DFT results

formula  space group  case  functional  remark  calculated Eg [eV]  measured
Y2ScInN4  P4mm  +2% biaxial strain in the (001) plane, other dimensions held  SCAN0  -  2.5  -
Mg2Zn2SnPbO8  C2/m  on the lattice of Mg2Zn2SnGeO8  HSE12  -  3.8  -
C1 N1 Rb1  Pmmn  -  HSE  -  6.9  -
ordered In0.5Al0.5Te  Pnma  -  HSE12  -  0.3  -
Zr3Mo intermetallic  P4/nmm  -  PBEsol+DMFT  -  0.0  -
Cd2Sn3O8  C2/m  at 1.5 GPa  HSE  -  3.0  -
Au1 Ba1 Sb1 Te3  P21/m  -  TASK  -  0.8  -
D03 Mn3Si  -  -3.6% uniaxial strain parallel to [001]  vdW-DF-cx  -  0.0  unstrained Mn3Si (Fm-3m): band gap 0 eV (metallic, no gap)
O1 S1 Zn2  Pm  -  HSE  -  2.2  ZnO0.5S0.5 (alloy): band gap 2.6 eV (films by pulsed laser deposition and ALD)
C1 Si3  C2/m  biaxial ε∥ = +0.75%, (001) plane  GFN1-xTB (tight binding)  -  0.0  -
hcp Hf  -  biaxial ε∥ = +1%, (10-10) plane  rMS-RPBEl  -  0.0  unstrained Hf (hcp, P63/mmc): band gap 0 eV (a metal, no gap)
rock-salt MgSe  Fm-3m  -  PBE0-1/3  -  3.9  MgSe (zincblende, F-43m): band gap 4.0 eV
HfScInAl intermetallic  I4/mmm  -  WC  -  0.0  -
Sc2Sn intermetallic  P63/mmc  lattice fixed to that of Ti2Sn  r2SCAN+SOC  -  0.0  -
orthorhombic WP2  -  biaxial ε∥ = -2%, (001) plane  HISS  -  0.0  unstrained WP2 (Cmc21): band gap 0 eV (a metal, no gap)
VCo3Ga2 intermetallic  P4/mmm  -  HSEsol  -  0.0  -
indium mercury bismuth arsenide (InHgBi2As2)  Pm  -  GGA-PBEsol  -  0.0  -
Br3 Cl1 Hg1 Rb2  Cm  lattice fixed to that of K2HgBr3Cl  HSE  -  3.2  -
tetragonal GeO2  -  -1% uniaxial strain parallel to [001]  TASK  -  3.3  unstrained GeO2 (rutile, P42/mnm): band gap 4.6 eV
Li2TlGaTe4  I-4  +1% uniaxial strain along [001]  r²SCAN  -  1.3  -
BaSr3Mg2As4  Cm  on the lattice of BaSr3Mg2P4  DFT-LDA  -  1.0  -
TaN2F4  P-1  -  GGA-PBEsol  -  0.0  -
C1 In2 N1 Sc6  Fm-3m  -  DFT-LDA  -  0.0  -
Zr5Al intermetallic  Cmmm  -  HSE  -  0.0  -
rubidium lithium arsenide (RbLi2As)  R-3m  lattice fixed to that of RbLi2Sb  WC  -  0.4  -
H1 Se2 Ta1  R3m  -  DSH  -  2.5  -
Ba1 Br1 Cl1 H1  Pm  biaxial ε∥ = -0.5%, (001) plane  r²SCAN  doubtful: the cell may not be fully relaxed  5.6  -
beryllium mercury zinc sulfide (BeHgZnS3)  Imm2  (100) plane strained biaxially by +1.5%, remaining dimensions unchanged  GGA-PBEsol  -  1.2  -
ordered Hf0.5Zr0.5Ta0.5Nb0.5Ge  C2/c  -  WC  -  0.0  -
potassium lithium magnesium sulfide (KLiMgS2)  I-4m2  -  HSE  -  4.3  -
SrAgSCl  P4/nmm  -2.4% uniaxial strain along [001]  HSE  -  2.1  -
ordered Ba0.5Sr0.5LaAu4  Immm  -  BEEF-vdW  -  0.0  -